First-principles data

compound; symmetry; method; formation energy [eV atom⁻¹]; observed
CsHf2V3O12; R-3c; r2SCAN+U; -2.92; -
rhombohedral Ta₃C₂H; R3m; r²SCAN; -0.58; -
monoclinic Li₃CuO₂F₂; C2/m; r2SCAN+rVV10; -2.23; -
TiMoC2; P63/mmc; r²SCAN; -0.63; -
orthorhombic Bi₃NbO₇; C222₁; r2SCANh; -1.80; -
cubic Li₂CuSb; F4̄3m; r²SCAN; -0.48; -
MgZnBe2Te4; I-4; r²SCAN; -0.61; -
tetragonal MgV₂O₄; I4₁/a; r2SCAN+U; -2.70; -
trigonal KMnHTe; P3m1; r2SCAN+rVV10; -0.61; -
orthorhombic BaAg₂GeTe₄; I222; r2SCAN+rVV10; -0.59; -
rhombohedral ZnGa₄P₄S; R3m; HSE06; -0.59; -
Ru6Ag5Zn2Al2Ge3; P4/mmm; r²SCAN; -0.26; -
orthorhombic CsCr₃S₃; Fmmm; r²SCAN; -0.90; -
monoclinic CoFeO₂(OH)₂; C2/m; r2SCAN+rVV10; -1.32; -
Zr6SiB11; P-62m; r²SCAN; -0.95; -
hexagonal BaGeO₃ (barium metagermanate); P6₃cm; r²SCAN; -2.40; -
rhombohedral InTe (indium(II) telluride); R3m; r2SCAN+rVV10; -0.44; InTe (I4/mcm): formation enthalpy -71.2 kJ/mol, or -0.369 eV/atom (298.15 K, direct synthesis in a calorimetric bomb)
orthorhombic Cu₂HgSiTe₄; Pmn2₁; r²SCAN; -0.15; -
tetragonal Hf₄TaN₅; I4/m; r²SCAN; -1.71; -
hexagonal Au₃Cr₇O₁₂; P6₃/mcm; r2SCAN+U; -1.88; -
rhombohedral Lu₂W₃O₁₂ (lutetium tungstate); R3; r²SCAN; -2.76; -
orthorhombic Zn₃AsI₃; Pmm2; r2SCAN+rVV10; -0.52; -
monoclinic RbCu₃O₂; C2/m; HSE06; -0.75; -
triclinic Li₅Ag₂CuMg₄Ge₄Te₁₆; P1; r²SCAN; -0.58; -